Computed values

NiYSi3 (Cmmm) was studied in r²SCAN, where its phonon cut-off frequency ν_max equals 484 1/cm, its first moment of the normalized phonon density of states equals 251 1/cm, its Debye temp. (from avg. phonon frequency) equals 482 K, its maximum phonon gap equals 40 1/cm, its phonon zero-point energy E_ZP equals 46.7 meV per atom and its gravimetric heat capacity at constant volume (298 K) equals 0.469 J g⁻¹ K⁻¹. As measured, it has a Debye temperature of 466 K (orthorhombic Cmmm, single crystal, calorimetric, thermal relaxation calorimetry).
KAg2IrCl6 (R-3) was studied in r2SCAN+rVV10, where its phonon cut-off frequency ν_max equals 326 1/cm, its first moment of the normalized phonon density of states equals 154 1/cm, its Debye temp. (from avg. phonon frequency) equals 296 K, its maximum phonon gap equals 78 1/cm, its phonon zero-point energy E_ZP equals 28.7 meV per atom and its gravimetric heat capacity at constant volume (298 K) equals 0.356 J g⁻¹ K⁻¹.
Within r²SCAN, ScB12 (Fm-3m) (remark: has imaginary modes) is found to have a phonon cut-off frequency ν_max of 1107 1/cm.
HgAg2SiO4 (Fmm2) was studied in r²SCAN (remark: has imaginary modes; may be too low, without LO-TO splitting), where its phonon cut-off frequency ν_max equals 918 1/cm.
RuSbAs (Pmn2_1) was studied in r²SCAN, where its phonon cut-off frequency ν_max equals 299 1/cm, its highest zone-centre LO frequency equals 298 1/cm, its first moment of the normalized phonon density of states equals 184 1/cm, its Debye temp. (from avg. phonon frequency) equals 353 K, its maximum phonon gap equals 0 1/cm and its phonon zero-point energy E_ZP equals 34.2 meV per atom.
Within r2SCAN+U, V3K2O8 fresnoite is found to have a phonon cut-off frequency ν_max of 1051 1/cm, a highest zone-centre LO frequency of 1045 1/cm, a first moment of the normalized phonon density of states of 366 1/cm, a Debye temp. (from avg. phonon frequency) of 702 K, a maximum phonon gap of 201 1/cm and a phonon zero-point energy E_ZP of 68.1 meV per atom.
Within r2SCAN+U, Fe3F8·2H2O (P-1) is found to have a phonon cut-off frequency ν_max of 3676 1/cm, a highest zone-centre LO frequency of 3676 1/cm, a first moment of the normalized phonon density of states of 621 1/cm, a Debye temp. (from avg. phonon frequency) of 1192 K, a maximum phonon gap of 1897 1/cm and a phonon zero-point energy E_ZP of 115.6 meV per atom.
Within r²SCAN, wolframite-type NbScO4 (P2/c) is found to have a phonon cut-off frequency ν_max of 850 1/cm, a highest zone-centre LO frequency of 850 1/cm, a first moment of the normalized phonon density of states of 380 1/cm, a Debye temp. (from avg. phonon frequency) of 728 K, a maximum phonon gap of 0 1/cm and a phonon zero-point energy E_ZP of 70.6 meV per atom.